DFT results

* B27 titanium monosilicide: PBE+rVV10L volume 15 Å³/atom
* C15 HfCo2 [Fd-3m], spins ferromagnetic: DFT (PBE) volume 13 Å³/atom; vs experiment: HfCo2 (Fd-3m): volume = 13.68 Å³/atom (diffraction)
* GaInN2 [P3m1, #156]: GFN1-xTB (tight binding) volume 15 Å³/atom
* AuIn4 [Ccce], +1% biaxial strain in the (010) plane: DFT (r2SCAN) volume 25 Å³/atom
* Ru2GeSi [Fm-3m, #225]: rev-vdW-DF2 volume 13 Å³/atom
* NaSbTe2 [R-3m], +2.4% uniaxial strain along [0001]: DFT (PBEsol) volume 31 Å³/atom
* Tl [Fm-3m]: DFT (PBEsol) volume 28 Å³/atom; vs experiment: Tl (P63/mmc): volume = 28.57 Å³/atom (297 K, diffraction)
* Sn3P4 [P6_3/m, #176]: DFT (r2SCAN) volume 29 Å³/atom